Computed values

- K$_2$CuNbS$_4$ (Fddd): MS2 enthalpy of formation -1.1 eV/atom
- orthorhombic osmium diboride (Pmmn): DFT-HSE06 C$_{33}$ 822 GPa, C$_{44}$ 216 GPa, C$_{66}$ 213 GPa
- diamond-cubic germanium: DFT-PBE volume 24 Å3/atom; vs lab value: volume = 22.63 Å³/atom (298 K, diffraction)
- 7M weberite calcium pyrotantalate: HSE06, corrected for spin-orbit coupling calculated smallest direct gap 4.89 eV
- LiAlSi$_2$O$_6$ (C2/c): MS2 C$_{33}$ 281 GPa, C$_{44}$ 102 GPa, C$_{66}$ 81.8 GPa
- CdI2-type manganese(II) iodide: optB88-vdW unit cell dimension a 4.129 Å, c-axis length 6.794 Å; vs lab value: a = 4.16, c = 6.82 Å (CdI2 type)
- half-Heusler MnNiSb (F-43m): r²SCAN+rVV10 longitudinal sound speed 5.00 km/s, transverse sound speed c$_T$ 2.73 km/s, Debye temperature (Θ$_D$) 354 K; vs lab value: Debye temperature = 312 K (bulk value, inelastic neutron scattering)
- euclase (BeAlSiO$_4$(OH)): r²SCAN0 calculated smallest direct gap 9.00 eV
- rock salt potassium bromide: MS2 enthalpy of formation -1.9 eV/atom; vs lab value: formation enthalpy = -394 kJ/mol, or -2.04 eV/atom (298 K)
- low-barium disilicate: revPBE volume 16 Å3/atom; vs lab value: volume = 15.05 Å³/atom (diffraction)
- RbSb (P2$_1$2$_1$2$_1$): RPBE volume 49 Å3/atom; vs lab value: volume = 42.17 Å³/atom (diffraction)
- palmierite-type strontium phosphate: LAK calculated band-gap energy 6.4 eV